rev-vdW-DF2 gives the tungsten molybdenum oxide WMoO6 (#6) ((001) biaxial strain, ε = -1%) a unit-cell parameter a of 3.803 Å, a b-axis lattice constant of 3.702 Å, a cell length c of 7.406 Å, a mass per unit volume of 6.149 g cm⁻³, an average distance from each atom to its closest neighbor of 1.786 Å and a shortest Mo–neighbor distance in the first coordination shell of 1.677 Å.
vdW-DF2 predicts that the tungsten vanadium oxide WVO4 (#65) (collinear AFM, moments changing sign from one (010) plane to the next) has a net magnetization of 0.00 μB/atom.
DFT (PBE) gives an isolated sheet of Br4ClGe4N (remark: doubtful) an electron affinity χ of 3.42 eV.
PET-MAD-S 1.6 (machine-learned potential) gives the tin titanium oxide SnTi2O6 (#5) a V/N of 18.5 A^3/atom.
Experimentally, unstrained LiO (P63/mmc) has a volume of 8.47 Å³/atom (diffraction). PET-OMat-S (machine-learned potential) predicts that hexagonal LiO (P63/mmc) (-0.8% uniaxial strain along [11-20]) has a V/N of 8.2 A^3/atom.
Measurements on Al0.5In0.5N (alloy, wurtzite, P63mc) find an optical gap of 2.56 eV (film, sputtered on sapphire, degenerate n-type 10^20-10^21 cm-3, Burstein-Moss shifted). GW (G₀W₀@PBE) gives the indium aluminum nitride InAlN2 (#156) a calculated lowest direct band-gap energy E_dir of 1.736 eV.
r2SCAN meta-GGA predicts that BaAg2Se2 (I4/mmm) has a lowest zone-centre optic mode frequency (negative when imaginary) of 47.46 cm-1.
DFT (PBEsol) gives intermetallic Mn2FeCo (#123) (+2% strain applied along the [001] axis) a net magnetization of 1.75 μB/atom.
AM05 predicts that the tantalum nickel silicide TaNiSi2 (#31) has an average DOS within approximately ±0.2 eV of the Fermi level of 0.506 states/eV per atom.
DFT-LDA predicts that intermetallic W7Co (#12) (remark: not the ground state) has an average DOS within approximately ±0.2 eV of the Fermi level of 0.828 states/eV per atom, a spin polarisation of the electronic states near the Fermi level of -14.90 % and a maximum site-projected spin moment of 1.115 Bohr magnetons.
DFT (PBE) gives chalcopyrite AgAlTe2 ((001) biaxial strain, ε = +0.8%) (remark: doubtful) an average electronic part of the relative permittivity of 8.836 and a direction-averaged n(0) of 2.973.
DFT (PBEsol) gives Al2O3 (R3m) (-0.75% biaxial strain in the (0001) plane) a strain energy E_s of 1.846 meV atom⁻¹ and a mean in-plane stress (negative in compression) of -4.321 GPa.
r2SCAN meta-GGA predicts that B1 CHf (under biaxial strain of +3% in the (110) plane, other dimensions fixed) has a calculated E_g of 0.00 eV.
DFT (PBEsol) predicts that intermetallic RhRu4 (#166) (lattice parameters set to RhCo4 values) has an average distance from each atom to its closest neighbor of 2.489 Å and a mean Ru-site bond distance (CN = 12) of 2.516 Å.
As measured, YAlO3 (P63/mmc) has a volume of 12.34 Å³/atom (diffraction). DFT (PBE) predicts that YAlO3 (R-3c) has a V/N of 10.3 A^3/atom.
PBEsol0 predicts that Al4SSeTe2 (#156) (lattice parameters set to Ga4Te2SeS values) has a calculated lowest direct band-gap energy E_dir of 2.329 eV.
DFT (PBE) gives CuAl2O2S2 (Imma) (+0.5% uniaxial strain along [010]) an average DOS within approximately ±0.4 eV of the Fermi level of 0.262 states/eV per atom.
DFT (PBEsol) predicts that Ge2NiSi2Ta (#5) (under 5 GPa pressure) has an average DOS within approximately ±0.2 eV of the Fermi level of 0.623 states/eV per atom.
DFT (PBE) predicts that the lead arsenide Pb4As (#139) has a V/N of 29.8 A^3/atom.
DFT (PBEsol) gives CaO12PbSb4 (#162) a V/N of 14.1 A^3/atom.
rigid-ion Morse (force field) gives the magnesium zirconium titanium oxide Mg4ZrTiO8 (#12) a V/N of 11.5 A^3/atom.
In experiments on SnO2 (P42/mnm), the volume is 11.92 Å³/atom (diffraction). r2SCAN meta-GGA gives fluorite-type SnO2 (Fm-3m) a V/N of 10.9 A^3/atom.
PET-OMAD-S (machine-learned potential) gives As3GaIn3P (#25) ((001) biaxial strain, ε = -3%) a V/N of 25.4 A^3/atom.
DFT (PBEsol) predicts that the indium gallium antimonide In5GaSb6 (#12) (under 2 GPa pressure) (remark: doubtful) has an average DOS within approximately ±0.4 eV of the Fermi level of 0.524 states/eV per atom.